Simulation summary

- ordered AlP0.8As0.2 in Imm2: GGA-PBE hole effective mass (harmonic mean over directions) 0.448 m_e
- Tl2ZnCrF7 in Ima2: PBE+U total magnetic moment per atom 0.3 μB/atom
- anti-CdCl2-type Cs2O in R-3m, -1.2% isotropic strain within the (0001) plane: PET-MAD-S 1.6 (machine-learned potential) (remark: doubtful: it relaxed to a cell whose proportions differ from the given one's by over 8%) volume per atom 33 Å^3/atom; vs experimental value: unstrained Cs2O (R-3m): volume 33.10 Å³/atom (diffraction)
- PbSi3Ge4 in Cm: r²SCAN formation energy per atom 0.2 eV atom⁻¹